First-principles data

- trigonal Pd9AuSn2 in P-3m1: HSE12s calculated band gap 0.00 eV
- V2Se in P4/nmm, +0.8% uniaxial strain along [001]: rev-vdW-DF2 calculated band gap 0.00 eV
- tetragonal Mg5PdIn2 in I4/mmm, +0.5% biaxial strain in the (001) plane: HSE06 calculated band gap 0.00 eV
- cubic Ba2FePtO6 in Fm-3m, -0.8% biaxial strain in the (110) plane: HSE06 calculated band gap 0.00 eV
- cubic FeNi3S4 in P-43m, +2% biaxial strain in the (001) plane: LDA calculated band gap 0.00 eV
- rhombohedral C12H12CrO6 in R3: RS-DDH calculated band gap 5.87 eV
- cubic Ni7Mg in Fm-3m, +1% biaxial strain in the (001) plane: PBEsol calculated band gap 0.00 eV
- monoclinic HgZn4SeTe4 in Cm, at 6 GPa: CAM-B3LYP calculated band gap 4.64 eV
- CuZnHgBSe4 in I-4, -0.5% uniaxial strain along [100]: r2SCAN calculated band gap 0.54 eV
- LaPd in Cmcm: HISS calculated band gap 0.00 eV
- monoclinic Fe3Ni7 in C2/m, +1.5% biaxial strain in the (001) plane: HSE06 calculated band gap 0.00 eV
- trigonal Cs2LiCrH6 in P-3m1, no spin: vdW-DF2 calculated band gap 0.00 eV
- orthorhombic Li5NBr2 in Immm: HSE06 calculated band gap 3.37 eV
- orthorhombic Ga2AlN2P in Imm2, +1% biaxial strain in the (010) plane, other dimensions held: B1WC calculated band gap 1.10 eV
- tetragonal PtCd3 in I4/mmm: HSE06 calculated band gap 0.00 eV
- BaCaSeTe in R3m: r2SCANh calculated band gap 2.46 eV
- trigonal Al2BN2Sb in P3m1: MN15-L (remark: doubtful: the run may have ended in a false, metastable or unconverged electronic or spin state) calculated band gap 0.00 eV
- orthorhombic PbV2O6 (lead metavanadate) in Pmma: PBEsol (remark: doubtful: the gap is so narrow that the bands may be crossed or inverted) calculated band gap 0.09 eV [experimental value: PbV2O6 (Pnma): band gap 2.6 eV]
- WMo2Pt2 in I4mm: AM05 calculated band gap 0.00 eV
- tetragonal LaNbO4 (lanthanum niobate) in I41/amd, on the lattice of LuNbO4: HSE06 calculated band gap 5.77 eV [experimental value: unstrained LaNbO4 (monoclinic fergusonite, C2/c): band gap 4.35 eV (powder, UV-vis diffuse reflectance)]
- MnO in Cm, at 6 GPa: HSE06 calculated band gap 1.92 eV [experimental value: MnO (manganosite, Fm-3m) at ambient pressure: band gap 3.6 eV]
- tetragonal ordered ZnSe0.2Te0.8 in I-4: HSE06@PBE calculated band gap 2.16 eV
- orthorhombic Pb4GaNbO8 in Cmmm, at 2 GPa: r2SCAN calculated band gap 2.09 eV
- AuPb in P63/mmc: optB88-vdW calculated band gap 0.00 eV
- trigonal Ti2Nb2Cu3 in P3m1: HSE06 calculated band gap 0.00 eV
- Pt5Cu in P-6m2: GAM calculated band gap 0.00 eV
- ordered SnS0.5Se0.5, isolated sheet, +0.75% biaxial strain in its plane: PBE0@PBE calculated band gap 1.93 eV
- orthorhombic ZrSi3C4 in Amm2: HSE06 calculated band gap 1.73 eV
- BaZrPbO5 in C2/c, -1% biaxial strain in the (100) plane: r2SCAN calculated band gap 1.65 eV
- triclinic Nb9S8 in P1, on the lattice of V9S8: LDA calculated band gap 0.00 eV
- HfTiZr2O2 in Pm, Pm order with 62% unlike pairs: HSE06 calculated band gap 0.00 eV
- Sn2TiGe3Se12 in P1, on the lattice of Sn2SiGe3Se12: LDA calculated band gap 0.82 eV